{"formula": "Na₃SbSeS₃", "sg": "R3m, #160", "case": "biaxially strained by -2.25% in the (0001) plane", "xc": "PBE", "remark": "doubtful", "electron band mass [m0]": 0.83}
{"formula": "SnO2", "sg": "Fd-3m", "xc": "HSE06", "calculated energy band gap [eV]": 3.30, "experiment": "SnO2 (rutile, P42/mnm): band gap = 3.7 eV"}
{"formula": "TiSe₂", "sg": "P4₂/nmc, #137", "case": "P = 8 GPa", "xc": "GFN1-xTB (tight binding)", "remark": "doubtful", "cell volume per atom [Å3/atom]": 18.0, "experiment": "TiSe2 (P-3m1) at ambient pressure: volume = 21.60 Å³/atom (diffraction)"}
{"formula": "HfCl4", "sg": "P2/c", "case": "+2% uniaxial strain along [100]", "xc": "PBE+D3(BJ)", "elastic strain energy [meV/atom]": 0.236, "uniaxial stress (+ tensile, − compressive) [GPa]": 0.227}
{"formula": "Cs₂O", "sg": "R-3m, #166", "case": "ε_[1-100] = +1.5%, uniaxial", "xc": "PBE", "remark": "without LO-TO splitting", "highest optical phonon frequency at Γ [cm-1]": 269}
{"formula": "Ti₂W₂CN", "sg": "I-4m2, #119", "xc": "r2SCAN", "cell volume per atom [Å3/atom]": 12.5}
{"formula": "InGaSeTe", "case": "2D form, +2.4% equibiaxial in-plane strain", "xc": "AM05", "remark": "doubtful", "ionization potential (IP) [eV]": 5.22}
{"formula": "ReO3-type AlF₃", "case": "biaxially strained by -2% in the (001) plane", "xc": "PBEsol", "cell volume per atom [Å3/atom]": 11.3, "experiment": "unstrained AlF3 (R-3c): volume = 10.90 Å³/atom (diffraction)"}
{"formula": "Nb2C", "sg": "P-3m1", "case": "+1.6% biaxial strain in the (0001) plane", "xc": "MACE-MPA-0 (machine-learned potential)", "lowest q = 0 optical phonon frequency ν_opt (minus sign if imaginary) [cm-1]": 148.5}
{"formula": "CuAu-ordered In₀.₅Ga₀.₅P", "case": "at the lattice parameters of InAlP₂", "xc": "PBE", "calculated Eg (direct) [eV]": 0.794, "experiment": "unstrained In0.5Ga0.5P (alloy, F-43m): band gap = 1.85 eV (direct)"}
{"formula": "RuFeTe₂Se₂", "sg": "P2/m, #10", "case": "biaxially strained by +1.5% in the (100) plane", "xc": "PBE", "remark": "doubtful", "cell volume per atom [Å3/atom]": 20.6}
{"formula": "ordered Ge₂.₅Si₀.₅N₄", "sg": "Pm, #6", "case": "ε_[001] = +1%, uniaxial", "xc": "PBE", "elastic strain energy [meV/atom]": 0.831, "uniaxial stress (+ tensile, − compressive) [GPa]": 2.247}
{"formula": "rock-salt CrN", "xc": "r2SCAN", "remark": "not the ground state", "net magnetization [μB/atom]": 1.47}
{"formula": "Ba6In2NF", "sg": "Fm-3m", "case": "-3.6% uniaxial strain along [001], other dimensions held", "xc": "PBEsol", "DOS near EF (about ±0.2 eV) [states/eV per atom]": 0.864, "elastic strain energy [meV/atom]": 7.547, "uniaxial stress (+ tensile, − compressive) [GPa]": -2.148}
{"formula": "MnFe₃", "sg": "Pmm2, #25", "case": "biaxially strained by -0.8% in the (010) plane", "xc": "PW91", "DOS near EF (about ±0.2 eV) [states/eV per atom]": 1.106, "⟨vF⟩ [10⁵ m/s]": 3.120, "elastic strain energy [meV/atom]": 3.631, "mean biaxial stress (tension positive) [GPa]": -6.060}
{"formula": "L10 CoPt", "sg": "P4/mmm, #123", "xc": "PBEsol", "formation energy [eV/atom]": -0.08}
{"formula": "Bi₃AsSe₆", "case": "2D form", "xc": "PBE", "harmonic mean of the directional hole effective masses [m0]": 0.901}
{"formula": "wurtzite CdTe", "xc": "PBE+rVV10L", "cell volume per atom [Å3/atom]": 35.5, "experiment": "CdTe (F-43m): volume = 34.01 Å³/atom (diffraction)"}
{"formula": "RbH", "sg": "P6₃/mmc, #194", "xc": "LDA", "cell volume per atom [Å3/atom]": 29.5, "experiment": "RbH (Fm-3m): volume = 27.35 Å³/atom (298 K, diffraction)"}
{"formula": "InAlO₃", "sg": "R3c, #161", "case": "biaxially strained by +1% in the (10-10) plane", "xc": "LDA", "electron band mass [m0]": 0.27}
{"formula": "ordered Si₀.₅Ge₂.₅Sb₄", "sg": "Pm, #6", "xc": "SCAN", "calculated energy band gap [eV]": 0.00}
{"formula": "PbCd2S3", "sg": "Cc", "case": "-3.6% uniaxial strain along [010], other dimensions held", "xc": "SevenNet-l3i5 (machine-learned potential)", "elastic strain energy [meV/atom]": 6.617, "uniaxial stress (+ tensile, − compressive) [GPa]": -2.014}
{"formula": "GdLaO₃", "sg": "P3m1, #156", "xc": "LDA", "remark": "doubtful", "harmonic mean of the directional hole effective masses [m0]": 1.311}
{"formula": "H₂TeO₄", "sg": "P2₁2₁2₁, #19", "xc": "PBEsol+D3(BJ)", "calculated energy band gap [eV]": 1.68}